Computed values

## Cd3O2H2Br2Cl2 (R-3m)
HSE06+D3 results
computed band gap Eg: 2.3 eV

## BiCu2SbS4 (Pm)
HSE06 results
computed band gap Eg: 0.9 eV

## Zn3WO6 (R3)
HSE06 results
computed band gap Eg: 4.1 eV

## CaSi7N10 (Pc)
an optimally tuned hybrid results
computed band gap Eg: 6.0 eV

## Ga7Se10 (C2)
HSE06 results
computed band gap Eg: 2.4 eV

## V12BeCa3O32 (Cm)
HSE06 results
computed band gap Eg: 2.5 eV

## TiAl13O7N9 (Pm)
HSE06 results
computed band gap Eg: 1.2 eV

## hexagonal CdTe (P63mc)
HSE06+D3 results
computed band gap Eg: 1.7 eV
experimental value: CdTe (P63mc): band gap 1.47 eV (film, UV-Vis absorption)